hexagonal niobium-three-tin in P63/mmc by SevenNet-0 (machine-learned potential) => atomic volume 19.2 Å^3/atom [expt.: Nb3Sn (Pm-3n): volume 18.42 Å³/atom (diffraction)]